Task: estimate the M06-SX result for Al<sub>2</sub>O<sub>3</sub> (R3m).
Answer: calculated E<sub>g</sub>^dir 6.632 eV
Experimentally, Al2O3 (corundum (alpha), R-3c) has an optical gap of 8.8 eV (300 K, optical spectroscopy).

Task: estimate the SevenNet-l3i5 (machine-learned potential) result for BeMg2CdTe4 (P-42m).
Answer: shear sound speed (polycrystalline) 1.855 km s⁻¹ and θ<sub>D</sub> from elastic constants 195.1 K